First-principles data

| formula | space group | system | functional | remark | result | experiment |
|---|---|---|---|---|---|---|
| 3R-MoSe2 | R3m | nanosheet, thickness 1 layer | rev-vdW-DF2 | - | electron affinity 3.87 eV | - |
| PtSSe | P21/m | - | PBE+D3(BJ) | - | unit-cell parameter a 4.767 Å; unit-cell edge length b 3.676 Å; cell length c 6.361 Å; lattice angle β of the conventional cell 90.25 ° | - |
| GaSe | P-6m2 | sheet, 1 layer | GLLB-SC | - | electron effective mass m* 0.18 mₑ | - |
| AlGa3PAs3 | R3m | (11-20) face, slab thickness = 6.0 Å | PBEsol | - | electron affinity 4.99 eV | - |
| Cu2ZnO4 (copper zinc oxide) | Fddd | - | mBJ | - | computed largest energy gap near the Fermi level 1.461 eV; computed HOMO-LUMO gap 1.461 eV | - |
| HfSnO4 (hafnium tin oxide) | Cmmm | (100) face, slab thickness = 10.3 Å | LDA | - | ionization potential 7.63 eV | - |
| intermetallic CuAl3 | C2/m | - | PBEsol | - | DOS within ~0.4 eV of EF 0.350 states/eV per atom | - |
| cinnabar-type CdTe | P3221 | (10-10) face, slab thickness = 13.3 Å | PBE | - | ionization potential 4.57 eV | CdTe (phase not stated): ionisation energy = 5.78 eV (p-type, quoted as hole affinity) |
| AuInSe2 (gold indium selenide) | R3m | - | PBEsol | - | mean atomic volume 27.4 Å³/atom | - |
| Sn2GeSi2CN8 | Pm | - | PBE | doubtful | direction-averaged hole mass mh (harmonic mean) 1.794 mₑ | - |
| W2S3Se | P3m1 | substitutional bismuth impurity at the tungsten site (Bi_W) (next to 6 S), substituted fraction x = 1/8 | PBE+D3(BJ) | - | energy of substitution 5.75 eV | - |
| intermetallic HfZr3 | P63/mmc | (0001) face, slab thickness = 5.1 Å | PBEsol | - | mean nearest-neighbor separation 2.916 Å; vertical distance between the film's topmost and bottommost nuclei 2.316 Å; minimum atomic pair distance r_min 2.916 Å | - |
| AlGaAs2 (aluminum gallium arsenide) | P4/mmm | - | r²SCAN+D3(BJ) | - | DOS within ~0.4 eV of EF 0.409 states/eV per atom; energy of mixing ΔE_mix (reference states: AlAs and GaAs, both in space group Fm-3m) 4.049 meV/atom | - |
| Ni6ScC2TeS | Pm | - | PBEsol | - | DOS within ~0.4 eV of EF 0.538 states/eV per atom | - |
| TiPBr | Pmmn | nanosheet, thickness 1 layer | optB88-vdW | doubtful: it includes the strain energy of another functional's geometry | formation enthalpy -1.05 eV/atom | - |
| CdHgZn3S5 | R3m | - | Stillinger-Weber (force field) | - | B0 84 GPa | - |
| intermetallic ZrNb2 | Fmmm | (010) face, slab thickness = 9.9 Å | PBEsol | doubtful | N(EF) 1.544 states/eV per atom | - |
| Ge2Sn | P-3m1 | neutral Ge vacancy (next to 4 Ge), 24-atom cell, Sn-rich | PBEsol | doubtful: it includes the strain energy of another functional's geometry | formation energy 2.32 eV | - |
| Sn2Ge2SSe3 | Pm | neutral Se vacancy (site 4 of 6), 32-atom cell | HSE06 | - | computed largest energy gap near the Fermi level 0.960 eV; computed HOMO-LUMO gap 0.960 eV | - |
| Ba2CdAs2 (barium cadmium arsenide) | Cmc21 | (100) face, slab thickness = 4.6 Å | PBE | - | ionization potential 2.48 eV | - |
| Be6P2BiAs | Fmm2 | - | HSEsol | - | computed E_gap 0.00 eV | - |
| Na2SrV4O12 | P4/nbm | - | PBEsol | - | mean atomic volume 14.6 Å³/atom | volume = 14.77 Å³/atom (diffraction) |
| intermetallic TiNbRu2 | P4/mmm | (110) face, slab thickness = 4.3 Å | LDA | - | computed E_gap 0.00 eV | - |
| Mo2SSe2Te | P3m1 | substitutional antimony impurity at the selenium site (Sb_Se) (site 1 of 2), substituted fraction x = 1/8 | r²SCAN+D3(BJ) | - | computed largest energy gap near the Fermi level 0.335 eV; computed HOMO-LUMO gap 0.000 eV | - |
| GeSb2Se2Te2 | R3m | nanosheet, thickness 1 layer | rVV10 | - | mean nearest-neighbor separation 2.929 Å; vertical height h between the lowest and highest atoms 11.00 Å; unit-cell parameter a 4.181 Å | - |
| intermetallic CoCu | - | slab model of the (11-20) surface, approximately 7 Å thick, with Ni on the outermost Co sites | PBEsol | - | vacuum work function 4.53 eV | - |
| beta-Ga2O3 | - | - | PBE | - | crystallographic density Dx 5.657 g/cc; mean nearest-neighbor separation 1.890 Å; unit-cell parameter a 12.47 Å; unit-cell edge length b 3.088 Å; cell length c 5.883 Å; lattice angle β of the conventional cell 103.7 ° | density = 5.88 g/cm³ (β, X-ray density), a = 4.982, c = 13.433 Å (298 K, on the paper's own axes) |
| BiZnMgSbN4 | I-4m2 | - | MACE-MPA-0 (machine-learned potential) | - | formation enthalpy 0.26 eV/atom | - |
| SnGeS2 | Cm | (010) face, slab thickness = 5.8 Å | WC | - | electron affinity 3.88 eV | - |
| polar orthorhombic HfO2 | Pca21 | (100) face, slab thickness = 5.2 Å | PBEsol | - | electron affinity 3.28 eV | HfO2 (phase not stated): electron affinity = 2.5 eV |
| InGa2AlO6 | R3 | Pb substituting for In, 1 in 4 | PBE+D3(BJ) | - | net spin magnetisation per cell 0.926 μ_B; largest atomic spin magnetic moment 0.430 μ_B | - |
| Ga5InP3As3 | Pm | - | GFN1-xTB (tight binding) | - | mean atomic volume 23.4 Å³/atom | - |